Simulation summary

According to DFT (PBEsol), AgAlC4P2N2 (Cmm2) has a volume per atom of 27 Å³ per atom.
According to PET-OMat-S (machine-learned potential), ordered RuRh₂In₂.₅Ga₀.₅ (I4mm) has a volume per atom of 16 Å³ per atom.
According to DFT (LDA), WTaGeSi₃ (Amm2) has a volume per atom of 14 Å³ per atom.
At the PET-OMat-S+D3(BJ) (machine-learned potential) level, GaCl (Cmcm) (-0.8% uniaxial strain along [001]) (remark: doubtful: it relaxed to a cell whose proportions differ from the given one's by over 8%) shows a volume per atom of 26 Å³ per atom.
At the DFT (PBEsol) level, Cu2HgSnSe2Te2 (Fmm2) (+1% uniaxial strain along [010]) shows a volume per atom of 27 Å³ per atom.
According to HSEsol, VMoPtNi (Pmmm) has a volume per atom of 13 Å³ per atom.
According to DFT (r2SCAN), CoPtCu₁₀ (C2/m) has a volume per atom of 12 Å³ per atom.
At the DFT (LDA) level, ordered TaW₀.₅Mo₀.₅ (Fm3̄m) shows a volume per atom of 16 Å³ per atom.
According to MACE-MPA-0+D3(BJ) (machine-learned potential), In₄Al₄NAs₇ (R3m) (at 3 GPa) has a volume per atom of 23 Å³ per atom.
According to WC, Ga₂S₃ (R3̄) has a volume per atom of 19 Å³ per atom. Experiment gives Ga2S3 (Cc) a volume of 21.34 Å³/atom (294 K, diffraction).
At the PET-MAD-S 1.6 (machine-learned potential) level, Mo₆ZnSi (Pm3̄) shows a volume per atom of 15 Å³ per atom.
According to DFT (r2SCAN), TaNbCo₃Ni (R3m) has a volume per atom of 12 Å³ per atom.
At the DFT (PBEsol) level, Cu₂ZnSnSeTe₃ (Cm) (+3% biaxial strain in the (001) plane) shows a volume per atom of 27 Å³ per atom.
According to DFT (LDA), LaPtNiAl (R3m) has a volume per atom of 19 Å³ per atom.
At the AM05 level, BaSnS₃ (C2/m) shows a volume per atom of 26 Å³ per atom.
According to DFT (PBEsol), KScS₂ (P3̄m1) has a volume per atom of 22 Å³ per atom. In the lab, KScS2 (R-3m) shows a volume of 22.76 Å³/atom (292 K, diffraction).
At the hybrid DFT (HSE06) level, ordered Mg₀.₅Zn₀.₅SnAs₂ (I4̄) shows a volume per atom of 27 Å³ per atom.
At the HISS level, Ti2MoPt (P4/mmm) shows a volume per atom of 15 Å³ per atom.
According to DFT (PBEsol), Nb3Co2Al3 (P-62m) has a volume per atom of 15 Å³ per atom.
At the N12 level, InAl5PAs5 (Pmm2) shows a volume per atom of 23 Å³ per atom.
At the hybrid DFT (HSE06) level, Ti₄SiC₂S (P6̄m2) shows a volume per atom of 12 Å³ per atom.
According to PET-OMat-S (machine-learned potential), Hg5S3SeTe (R3m) has a volume per atom of 30 Å³ per atom.
At the SevenNet-l3i5 (machine-learned potential) level, Ca₄AsPF₂ (Pmm2) shows a volume per atom of 23 Å³ per atom.
At the hybrid DFT (HSE06) level, ordered W₀.₇₅Mo₀.₂₅C (Cmm2) shows a volume per atom of 10 Å³ per atom.